With rev-vdW-DF2, we obtain for a neutral Mo-on-Te antisite (next to 3 Mo) in WMoS2Te2 (P3m1) (24-atom cell) an average outward displacement of the defect's nearest neighbors of -0.073 Å and a maximum atomic displacement in the host lattice of 0.095 Å.
In experiments on CdS (P63mc), the ionisation energy is 7.26 eV (photoemission). Calculations on the (10-10) face of greenockite (CdS) (film 14.3 angstroms in thickness) with DFT (PBEsol) yield an ionization energy of 5.93 eV.
With HSE06@PBE, we obtain for the (10-10) face of Ge3Si (No. 186) (slab thickness 3.5 Å, H-passivated) a calculated lowest direct bandgap of 2.371 eV.
Calculations on a nanosheet of AsBrPt (No. 156) (3-layer stack) with PBE+D3(BJ) (remark: doubtful: the smearing may have much effect on the result) yield an ionization energy of 5.39 eV.
Calculations on Ta3Nb2C5 (C2/m) with SevenNet-l3i5 (machine-learned potential) yield a G_H of 161.4 GPa, a Young's modulus E in the Hill approximation of 413.4 GPa and a VRH Poisson's ratio of 0.281.
Calculations on Au on the Ni site in intermetallic ThNi2 (No. 227) (on 1 of 16 sublattice sites) with PET-OMat-S (machine-learned potential) yield a ΔE_sub of 0.02 eV.
Calculations on a nanosheet of PtS3SeSn with DFT (r2SCAN) yield an E_mix (reference: SnPtSe4 and SnPtS4 sheets of the same type) of -2.428 meV atom⁻¹.
With DFT (PBEsol), we obtain for the (100) face of Co2GeSi (No. 12) (film 11.6 angstroms in thickness) an electron work function of 4.53 eV.
With DFT (PBE), we obtain for a (110) thin film of intermetallic ScNbGa2 (around 8 Å in thickness) a density of electronic states g(E) within roughly 0.2 eV on either side of the Fermi level of 0.750 states/eV per atom.
Calculations on the (001) face of Ge (No. 96) (slab thickness 7.2 Å, H-passivated) with hybrid DFT (HSE06) yield an ionization energy of 5.56 eV.
With DFT (PBEsol), we obtain for P substituting for As in InAlAsSb (R3m) (1 in 7) a unit-cell parameter a of 4.293 Å, a c-axis length of 21.30 Å, an average bond length at the dopant site (4 nearest neighbors) of 2.510 Å and a volumetric strain based on volume per atom of -0.729 %.
With rev-vdW-DF2, we obtain for titanium platinum silicide (TiPt3Si4) (No. 6) a density of electronic states g(E) within roughly 0.4 eV on either side of the Fermi level of 0.499 states/eV per atom.
Calculations on C3GeSn4 (No. 160) with PET-MAD-S 1.6 (machine-learned potential) yield a mean atomic volume of 18.6 Å³ per atom.
With DFT (PBEsol), we obtain for the (11-20) face of As2Cd4S (No. 156) (film 6.7 angstroms in thickness) a γ_surf of 0.26 J m-2.
With EAM (force field), we obtain for the (100) face of intermetallic MgAg3 (No. 139) (film 6.1 angstroms in thickness) a γ_surf of 0.80 J m-2.
With DFT (PBEsol), we obtain for the (110) surface of TiWRu2 (P4/mmm) (8.4 Å film) a density of electronic states g(E) within roughly 0.2 eV on either side of the Fermi level of 0.901 states/eV per atom.